Simulation summary

- K3FeO2 in P41212: r2SCAN meta-GGA volume 22.2 Å³ per atom [measured: volume = 21.39 Å³/atom (diffraction)]
- monoclinic Br₂ClNbO in C2: vdW-DF3-opt2 volume 27.4 Å³ per atom
- orthorhombic LaOS in Cmce: r2SCAN+rVV10 volume 19.3 Å³ per atom [measured: volume = 19.43 Å³/atom (diffraction)]
- monoclinic Cd₂InO₆Ta in P2₁/c: HSE06 hybrid DFT volume 12.2 Å³ per atom
- tetragonal Co₄GaMn₂Si in P4/mmm: r2SCAN meta-GGA volume 11.1 Å³ per atom
- rhombohedral mercury(II) iodide in R3̄m: r2SCAN+D4 volume 50.8 Å³ per atom [measured: HgI2 (P42/nmc): volume = 39.67 Å³/atom (200 K, diffraction)]
- hexagonal Tl₃Y₅ in P6₃/mcm: r2SCAN meta-GGA volume 29.3 Å³ per atom
- rhombohedral AsCa₂Cl₅Mn₂ in R3̄m: r2SCAN+U+rVV10 volume 24.8 Å³ per atom